HSE06 run on MgTeMoO6 (P21212) finished: calculated lowest direct band-gap energy E_dir = 4.283 eV, directionally averaged hole effective mass (harmonic mean) = 3.150 m_e
vdW-DF3-opt2 run on SrP₂ (P2₁/c, No. 14) finished: calculated lowest direct band-gap energy E_dir = 0.845 eV [lab value: smallest direct gap = 1.5 eV (UV-vis spectroscopy)]
HLE17 run on InAl₂As₃ (Pmn2₁, No. 31) finished: calculated lowest direct band-gap energy E_dir = 1.111 eV
HSE06 run on CsAcSSe (R3m), (11-20) surface, 4.5 Å film finished: calculated lowest direct band-gap energy E_dir = 3.194 eV
r²SCAN run on La2YCu3O6 (C2/m), (110) surface, 7.2 Å film finished: calculated lowest direct band-gap energy E_dir = 2.689 eV
HLE17 run on TlAt (Fm-3m, No. 225) finished: calculated lowest direct band-gap energy E_dir = 2.828 eV
PBEsol run on HfAuN (10-11) surface (R-3m, No. 166), 12.1 Å thick (remark: doubtful: the cells may differ in a second way, such as a distortion that only some of them made, so their differences needn't come from the stated change) finished: calculated lowest direct band-gap energy E_dir = 0.361 eV
PBEsol run on ThTlTe₂Br (P2₁/m, No. 11) finished: calculated lowest direct band-gap energy E_dir = 1.392 eV
HSE06 run on CuSnBiTe3 (P21/m), (010) surface, 8.5 Å film finished: calculated lowest direct band-gap energy E_dir = 1.346 eV
MS1 run on SrScAgSSe₂ (110) surface (Cmcm, No. 63), 7.7 Å thick finished: calculated lowest direct band-gap energy E_dir = 2.135 eV
HISS run on SrHOI (11-20) surface (P6₃mc, No. 186), 4.2 Å thick finished: calculated lowest direct band-gap energy E_dir = 5.443 eV
mBEEF run on RbAgHgTe₂ (100) surface (C2/m, No. 12), 20.6 Å thick finished: calculated lowest direct band-gap energy E_dir = 0.540 eV
HSE06 run on BaAs₂Te₂Se₆ (110) surface (P-1, No. 2), 13.0 Å thick finished: calculated lowest direct band-gap energy E_dir = 1.655 eV
HISS run on Ga₂SiSe (I-42d, No. 122) finished: calculated lowest direct band-gap energy E_dir = 2.158 eV, directionally averaged hole effective mass (harmonic mean) = 0.224 m_e
HSE06 run on BiSb₂GaSe₆ (Cm, No. 8), sheet, 2-layer finished: calculated lowest direct band-gap energy E_dir = 1.169 eV
PBEsol run on Ca₂HfO₄ (100) surface (Pbam, No. 55), 5.7 Å thick finished: calculated lowest direct band-gap energy E_dir = 1.995 eV
rVV10 run on InSnSe₃ (P-31m, No. 162), sheet, 2-layer finished: calculated lowest direct band-gap energy E_dir = 0.484 eV
r²SCAN run on La₂OS₂ (Cmc2₁, No. 36) finished: calculated lowest direct band-gap energy E_dir = 2.611 eV
HSE06 run on Mg8SiSn3 (Pm-3m), (111) surface, 3.8 Å film finished: calculated lowest direct band-gap energy E_dir = 0.817 eV
MS1 run on MgPb₂S₃ (Immm, No. 71) finished: calculated lowest direct band-gap energy E_dir = 1.603 eV
HISS run on Ag₂HgSiSe₄ (I-42m, No. 121) finished: calculated lowest direct band-gap energy E_dir = 1.373 eV
HISS run on ilmenite-type ZnSiO₃ finished: calculated lowest direct band-gap energy E_dir = 7.364 eV
TASK run on NaAsS₂ (001) surface (C2/c, No. 15), 13.7 Å thick finished: calculated lowest direct band-gap energy E_dir = 1.915 eV [lab value: bulk NaAsS2 (P21/c): band gap = 2.23 eV]
r²SCAN+rVV10 run on ordered Sn₀.₅Ge₀.₂₅Si₀.₂₅ (001) surface (P2₁/m, No. 11), d_slab = 20.9 Å, hydrogen termination finished: calculated lowest direct band-gap energy E_dir = 0.462 eV